Simulation summary

| Formula | Symmetry | System | Theory | Remark | Result | observed |
|---|---|---|---|---|---|---|
| Ca3RhO6 | Fm-3m | - | r2SCAN meta-GGA | - | D_calc 3.983 g cm⁻³; nearest-neighbor distance averaged over all atoms 2.113 Å; lattice parameter a 8.104 Å; mean distance between the rhodium site and the 6 closest atoms 1.889 Å | - |
| FeAlSn | I4mm | (001) biaxial strain, ε = +1.5% | vdW-DF-cx | - | N(E) within ~0.2 eV of E_F 0.198 states/eV per atom; average Fermi velocity 5.807 10⁵ m/s; spin polarization ratio near the Fermi energy 89.16 %; largest single-site spin moment (m_max) 1.178 μ_B | - |
| Rb2GeSe2O8 | R-3m | - | DFT (PBEsol) | - | elastic stiffness constant C13 25.70 GPa; elastic stiffness constant C33 81.72 GPa; elastic stiffness constant C44 18.17 GPa; Poisson's ratio (Voigt–Reuss–Hill average) 0.289; polycrystalline longitudinal sound velocity 4.074 km/s; shear sound speed (polycrystalline) 2.221 km/s | - |
| Hf5Ga2Ge3 | R-3m | - | MACE-MPA-0 (machine-learned potential) | - | elastic stiffness constant C44 82.02 GPa; Poisson's ratio (Voigt–Reuss–Hill average) 0.348; polycrystalline longitudinal sound velocity 3.630 km/s; shear sound speed (polycrystalline) 1.752 km/s; Debye temperature from elastic wave velocities 214.6 K | - |
| Na3AlF6 | I4/mmm | under 10 GPa pressure | r2SCAN meta-GGA | - | electron effective mass m* 0.61 m_0 | - |
| ordered Ti0.5Zr0.5N | C2/m | ε_[010] = -0.8%, uniaxial | r2SCAN meta-GGA | - | d_max from Zr to its first coordination shell 2.289 Å; ⟨ε_⊥⟩ 0.201 % | - |
| Ag3AlGa2S6 | P31c | - | r2SCAN meta-GGA | - | electron effective mass m* 0.38 m_0 | - |
| ordered MoS0.5Se1.25Te0.25 | P3m1 | - | PBE0@PBE | - | calculated bandgap 1.3 eV | - |
| Ru2Co5 | R-3m | - | r2SCAN meta-GGA | - | net magnetization 1.4 Bohr magnetons per atom | - |
| Hf3VS8 | R-3m | - | rev-vdW-DF2 | - | lattice parameter a 7.064 Å; length of lattice vector c 17.80 Å; D_calc 5.457 g cm⁻³; nearest-neighbor distance averaged over all atoms 2.462 Å | - |
| Ni3Cd | I4/mmm | no spin | WC | doubtful: it includes the strain energy of another functional's geometry | relative energy E_rel (FM-initialized state taken as zero) 7.87 meV per Ni atom | - |
| Mn6GaGe | P4/mmm | (100) biaxial strain, ε = -1% | DFT (PBEsol) | - | N(E) within ~0.2 eV of E_F 0.936 states/eV per atom; spin polarization ratio near the Fermi energy -9.77 %; largest single-site spin moment (m_max) 2.789 μ_B; energy difference ΔE with respect to the unstrained lattice 1.268 meV atom⁻¹; mean in-plane stress (negative in compression) -1.720 GPa | - |
| CdSe | R3m | - | N12 | - | calculated direct band gap 0.606 eV | CdSe (hexagonal, P63mc): band gap 1.7 eV |
| BaMn2Ge2 | I4/mmm | +2% (001) biaxial strain, out-of-plane dimension fixed | DFT (PBEsol) | - | N(E) within ~0.2 eV of E_F 0.661 states/eV per atom; spin polarization ratio near the Fermi energy -39.92 %; largest single-site spin moment (m_max) 2.311 μ_B; magnetocrystalline anisotropy energy (MAE, easy axis positive) 0.350 meV atom⁻¹; MAE per unit volume (positive for easy-axis anisotropy) 2.668 MJ/m³; orbital magnetic moment μ_L of the most magnetic species 0.029 μ_B | unstrained BaMn2Ge2 (I4/mmm): ordered moment 3.66 μB (for Mn, 2 K, neutron powder diffraction) |
| AgAuCu3In | P3m1 | - | PET-OMat-S (machine-learned potential) | - | E_f 0.0 eV per atom | - |
| FeWP2 | P-6m2 | - | DFT (PBEsol) | - | energy relative to the P63/mmc ordering 54.72 meV atom⁻¹ | - |
| Ag3InP2O8 | C2/m | +3% (001) biaxial strain, out-of-plane dimension fixed | DFT-LDA | - | electron effective mass m* 0.43 m_0 | - |
| AgAlO2 | P63/mmc | -1.2% biaxial strain in the (11-20) plane | r2SCAN meta-GGA | - | absorption edge at α = 10 μm⁻¹ 3.351 eV; power reflection coefficient at 589 nm 17.52 %; refractive index n (λ = 589 nm) 2.440; extinction coefficient at 589 nm 0.000; refractive index n (λ = 193 nm) 0.936; extinction coefficient at 193 nm 1.296 | - |
| Mn2Ge | P63/mmc | +2.25% (0001) biaxial strain, out-of-plane dimension fixed | PBEsol+DMFT | - | maximum PM-phase persistent d-shell moment 2.846 μ_B; largest equal-time local magnetic moment of any d shell 3.171 μ_B | - |
| TaCr8 | I4/mmm | - | TM | - | N(E) within ~0.2 eV of E_F 0.601 states/eV per atom | - |
| Y2Ag2MgGa2 | P-1 | P-1 configuration | HSE03+SOC | - | N(E) within ~0.4 eV of E_F 0.471 states/eV per atom | - |
| TiPdSi | Pnma | - | HSE06 hybrid DFT | - | average volume per atom 15 Å³ per atom | - |
| HfVMo2N4 | P3m1 | (0001) biaxial strain, ε = -0.5% | SevenNet-0 (machine-learned potential) | - | average volume per atom 10 Å³ per atom | - |
| Na2TeCl4Br2 | I4/mmm | - | vdW-DF-cx | - | E_f -1.2 eV per atom | - |